Calculated properties

SCAN run on FeCo (space group Cmmm), -0.5% [001] uniaxial strain finished: volume = 11.2 Å³/atom; vs experimental value: unstrained FeCo (Pm-3m): volume 11.66 Å³/atom (diffraction)
GGA-PBEsol run on WC-type TaN finished: density of states within about 0.2 eV of the Fermi level = 0.036 states/eV per atom, shear modulus (Hill average) = 256.1 GPa, Young's modulus (Hill average) = 622.6 GPa, elastic constant C11 = 673.6 GPa, elastic constant C12 = 218.8 GPa, elastic constant C13 = 161.9 GPa; vs experimental value: TaN (hcp): Young's modulus 575.6 GPa